* Ga4B2N4AsP [No. 8]: PET-OMat-S (machine-learned potential) volume 12.2 Å³ per atom
* NiPdAg2O4 [No. 10]: PET-MAD-S 1.6 (machine-learned potential) volume 12.5 Å³ per atom
* calcite CaCO3 [No. 167], (10-10) plane strained biaxially by +2.25%: PET-MAD-S 1.6 (machine-learned potential) volume 12.6 Å³ per atom [experiment: unstrained CaCO3 (R-3c): volume = 12.24 Å³/atom (diffraction)]
* Mg2Zn3O5 [I-4m2], at 1.5 GPa: LDA volume 11.4 Å³ per atom
* K2HgCl4 [No. 12]: PET-OMat-S+D3(BJ) (machine-learned potential) volume 28.7 Å³ per atom [experiment: K2HgCl4 (Pnma): volume = 30.60 Å³/atom (diffraction)]
* Li4CuNI2 [Immm]: HSE06 volume 19.9 Å³ per atom
* GaAl2InPAs3 [No. 6]: LDA volume 23.0 Å³ per atom
* TlLiCu2Br4 [I222]: HSE06 volume 29.7 Å³ per atom
* HfSn3S3Se5 [No. 156], uniaxially strained by +1% along [11-20]: r2SCAN+D3(BJ) volume 25.0 Å³ per atom
* InAlPAs [No. 160], at 2 GPa: PET-OMAD-S (machine-learned potential) volume 23.4 Å³ per atom
* MoRh6Si [No. 123]: PET-OMAD-S (machine-learned potential) volume 13.4 Å³ per atom
* MgAuO2 [No. 12]: MACE-MPA-0 (machine-learned potential) volume 12.3 Å³ per atom
* CaMgAg4 [F-43m]: rSCAN volume 20.5 Å³ per atom
* GaNbO4 [F-43m]: PBEsol volume 25.0 Å³ per atom [experiment: GaNbO4 (C2): volume = 12.59 Å³/atom (diffraction)]
* SrPdZn3 [No. 107]: PBEsol volume 19.5 Å³ per atom
* Zr2AgZn [P4/mmm]: TPSS volume 18.8 Å³ per atom
* Nb2Mo4IrPt [No. 6]: PBEsol volume 15.7 Å³ per atom
* Cu2Zn4GeSi [P-6m2]: MACE-MPA-0 (machine-learned potential) volume 15.2 Å³ per atom
* Ir4P4Te3S [No. 146]: PET-OMat-S (machine-learned potential) volume 18.0 Å³ per atom
* Cs2Pd3Se4 [No. 69]: rev-vdW-DF2 volume 28.9 Å³ per atom
* Li [No. 229], uniaxially strained by +1.2% along [001]: MEAM (force field) volume 21.8 Å³ per atom [experiment: unstrained Li (Im-3m): volume = 21.61 Å³/atom (293 K, diffraction)]
* NbAs2 [No. 12], (100) plane strained biaxially by -3%: PBEsol volume 17.0 Å³ per atom [experiment: unstrained NbAs2 (C2/m): volume = 18.01 Å³/atom (295 K, diffraction)]
* SrRh2Ge2 [No. 139]: LAK volume 19.9 Å³ per atom
* ordered Mg0.6Zn0.4O [No. 71], at 4 GPa: r²SCAN volume 9.3 Å³ per atom